Simulation summary

1. ordered GeS₀.₅Se₀.₅, neutral S on the Se site (S_Se) in a sheet, supercell of 36 atoms: HSE06 hybrid DFT calculated widest gap near the Fermi level 1.629 eV, calculated gap between filled and empty levels 1.629 eV
2. trigonal WMoS₂Se₂ (P3m1, no. 156), neutral interstitial H atom (Hᵢ), supercell of 36 atoms: GFN1-xTB (tight binding) (remark: doubtful: it relaxed to a cell whose proportions differ from the given one's by over 8%) calculated widest gap near the Fermi level 0.625 eV, calculated gap between filled and empty levels 0.000 eV; vs expt.: WMoS2Se2 (alloy, P63/mmc): optical gap 1.74 eV (nanostructure, UV-Vis absorbance)
3. tetragonal MgZn₂O₃ (I4̄m2, no. 119), biaxially strained by -2.4% in the (001) plane: r2SCAN meta-GGA calculated widest gap near the Fermi level 1.933 eV, calculated gap between filled and empty levels 1.933 eV; vs expt.: MgZn2O3 (alloy, P63mc): band gap 3.99 eV (film, optical transmission)
4. rhombohedral NaLiTaNbO₆ (R3, no. 146), neutral Nb on the Na site (Nb_Na), supercell of 40 atoms: DFT (PBEsol) calculated widest gap near the Fermi level 2.980 eV, calculated gap between filled and empty levels 0.134 eV